Computed values

Calculations on Na2MnSnS4 [I-4] (+3% biaxial strain in the (001) plane, other dimensions held) with LDA yield a largest on-site spin moment of 4.095 μB.

With GGA-PBEsol, we obtain for KAs4O6Br [P6/mmm] an incompressibility of 39 GPa.

With rVV10, we obtain for SnMo2S5Se [Cm] (-1% biaxial strain in the (001) plane) (remark: without LO-TO splitting) a highest optical phonon frequency at Γ of 426 cm⁻¹.

Calculations on Bi4Se3O4 [Amm2] with r²SCAN (remark: without LO-TO splitting) yield a highest optical phonon frequency at Γ of 418 cm⁻¹.

With GGA-PBEsol, we obtain for BeO [P42/mnm] (at 2.5 GPa) (remark: without LO-TO splitting) a highest optical phonon frequency at Γ of 976 cm⁻¹. In the lab, BeO (bromellite, P63mc) at ambient pressure shows a highest zone-centre phonon of 1097 cm⁻¹ (Raman).

Calculations on KRbLaYTe2S2 [P2/m] with MACE-MPA-0 (machine-learned potential) yield an incompressibility of 28 GPa.

With HISS, we obtain for RbAu3Si [R3m] (+1.5% biaxial strain in the (11-20) plane, other dimensions held) a calculated lowest direct bandgap of 0.314 eV, a strain energy E_s of 4.507 meV/atom and an average in-plane normal stress (+ tensile, − compressive) of 1.979 GPa.

Calculations on half-Heusler sodium zinc antimonide [F-43m] with TPSSh yield a calculated E_gap of 0.7 eV.

Calculations on W2CrSe4Te2 [P3m1] (-1.2% uniaxial strain along [0001]) with rVV10 (remark: not the ground state; doubtful) yield a strain energy E_s of 0.548 meV/atom and a uniaxial tensile stress (negative in compression) of -0.657 GPa.

Calculations on GaAlS2Se [Cm] (+1% biaxial strain in the (100) plane, other dimensions held) with LDA (remark: without LO-TO splitting) yield a highest optical phonon frequency at Γ of 492 cm⁻¹.

With HSE, we obtain for BaSr2O3 [Immm] an average electron effective mass of 0.61 mₑ.

Calculations on BaSrAuAs [F-43m] with LDA (remark: without LO-TO splitting) yield a highest optical phonon frequency at Γ of 119 cm⁻¹.

Calculations on Ga3PAs2 [Imm2] with GGA-PBEsol yield an incompressibility of 74 GPa.

With RS-DDH, we obtain for Pb2MgN6C6O6 [R-3] a calculated E_gap of 5.7 eV.

With r²SCAN+rVV10, we obtain for molybdite (molybdic anhydride) a lattice constant a of 13.77 Å, a unit-cell parameter b of 3.677 Å, a lattice parameter c of 3.907 Å, a density of 4.834 g/cm^3 and an average nearest-neighbor distance of 1.755 Å. Experiment gives it a = 3.97, b = 13.86, c = 3.71 Å (orthorhombic alpha, Pbnm setting, X-ray diffraction, on the paper's own axes) and a density of 4.696 g/cm³ (299 K).

Calculations on Sr2AuO2Cl [R-3m] with GGA-PBEsol (remark: without LO-TO splitting) yield a highest optical phonon frequency at Γ of 600 cm⁻¹.

Calculations on CsSrH2F [P4/mmm] with GGA-PBEsol yield a lowest ω_opt(Γ) (< 0 if imaginary) of 34.22 cm⁻¹, an average electronic part of the relative permittivity of 3.038, a long-wavelength index of refraction (isotropic average) of 1.743 and an extraordinary minus ordinary refractive index of -0.016.

With r²SCAN, we obtain for ScAl3Ga2N6 [P3m1] a hole conductivity effective mass (directional harmonic mean) of 0.746 mₑ.

Calculations on Au6TeSe6 [R-3m] with GGA-PBEsol yield a calculated E_gap of 0.0 eV.

Calculations on Na2PbGeS4 [I-42m] with HSE yield a density of 3.870 g/cm^3, an average nearest-neighbor distance of 2.446 Å, a lattice constant a of 7.284 Å, a lattice parameter c of 7.343 Å and an average distance from Na to its 4 nearest neighbors of 2.743 Å.

With GGA-PBEsol, we obtain for K2LiP [R3m] (remark: doubtful) a longitudinal sound velocity v_l (polycrystalline) of 3.088 km/s, a polycrystalline shear wave velocity of 1.888 km/s and an elastic Debye temperature θ_D of 199.4 K.

Calculations on SrZnCuGe2 [I-4m2] with PET-OMAD-S (machine-learned potential) yield an incompressibility of 69 GPa.

Calculations on NbMoV4 [I-4m2] with PET-OMat-S (machine-learned potential) yield a maximum zone-centre vibrational frequency of the computational cell of 397.4 cm⁻¹ and a ΔE_mix vs. Fd-3m NbV2 and Fd-3m MoV2 of -24.87 meV/atom.

With HSE, we obtain for Fe2Co2Al [R-3m] an elastic stiffness c13 of 54.80 GPa, an elastic stiffness c33 of 314.0 GPa, an elastic stiffness c44 of 92.12 GPa, a largest on-site spin moment of 3.179 μB, a ν_VRH of 0.213 and a longitudinal sound velocity v_l (polycrystalline) of 6.393 km/s.